{"compound": "Na2H2S", "space_group": "C2/c", "method": "WC", "volume [Å³ per atom]": 14}
{"compound": "CuAgIn2S4", "space_group": "No. 82", "method": "r2SCAN", "volume [Å³ per atom]": 23}
{"compound": "SnSi6C", "space_group": "No. 6", "method": "HSE06", "volume [Å³ per atom]": 18}
{"compound": "CsInTe2", "space_group": "I-4m2", "method": "HSE06", "volume [Å³ per atom]": 41, "experiment": "CsInTe2 (C2/c): volume 42.56 Å³/atom (293 K, diffraction)"}
{"compound": "PbSe2", "space_group": "I4/mcm", "method": "PET-MAD-S 1.6 (machine-learned potential)", "volume [Å³ per atom]": 27}
{"compound": "BaAgO2", "space_group": "P4/mmm", "method": "PBEsol", "volume [Å³ per atom]": 16}
{"compound": "Ti6AgTe2", "space_group": "No. 189", "method": "PET-OMAD-S (machine-learned potential)", "volume [Å³ per atom]": 18}
{"compound": "NiAs-type CrTe", "method": "MACE-MPA-0 (machine-learned potential)", "volume [Å³ per atom]": 23, "experiment": "volume 21.31 Å³/atom (diffraction)"}
{"compound": "β-Sn", "space_group": "I41/amd", "system": "+1% uniaxial strain along [100]", "method": "MS-B86bl", "volume [Å³ per atom]": 27, "experiment": "unstrained Sn (I41/amd): volume 27.05 Å³/atom (diffraction)"}
{"compound": "SrZnO2", "space_group": "No. 62", "system": "under an applied pressure of 12 GPa", "method": "LDA", "volume [Å³ per atom]": 12, "experiment": "SrZnO2 (Pnma) at ambient pressure: volume 13.90 Å³/atom (diffraction)"}
{"compound": "HfTi5W2Zn4", "space_group": "No. 139", "method": "PBEsol", "volume [Å³ per atom]": 16}
{"compound": "Cs4H4TeSSe2", "space_group": "Cm", "method": "rMS-RPBEl", "remark": "doubtful: it relaxed to a cell whose proportions differ from the given one's by over 8%", "volume [Å³ per atom]": 42}